1. rhombohedral ZnPdF6 (R-3): optB88-vdW cell volume per atom 12.0 A^3/atom [measured: volume 12.10 Å³/atom (diffraction)]
2. monoclinic Be2Br3I (Cm): HSE06+D3 (remark: without LO-TO splitting) ω_max(Γ) 587 cm⁻¹
3. Sn2CGe (P63mc), -3.6% biaxial strain in the (10-10) plane: PBEsol electronic DOS in a window of about ±0.2 eV centered on the Fermi energy 0.206 states/eV per atom, E(ε) − E(0) 26.90 meV per atom, mean in-plane stress (negative in compression) -5.580 GPa
4. tetragonal HgS (P4_2/mnm): Stillinger-Weber (force field) max. Γ phonon freq. (computed cell) 453.3 cm⁻¹
5. orthorhombic Hg4Se3S (Amm2): Stillinger-Weber (force field) cell volume per atom 29.4 A^3/atom
6. orthorhombic PdPt (Pmmn): EAM (force field) cell volume per atom 14.7 A^3/atom
7. Na2SrPbI6 (R3): PET-OMat-S (machine-learned potential) (remark: without LO-TO splitting) ω_max(Γ) 129 cm⁻¹
8. orthorhombic Ti2HfGeO8 (Cmmm), at the lattice parameters of HfSn2GeO8: HSE06 calculated lowest direct bandgap 3.230 eV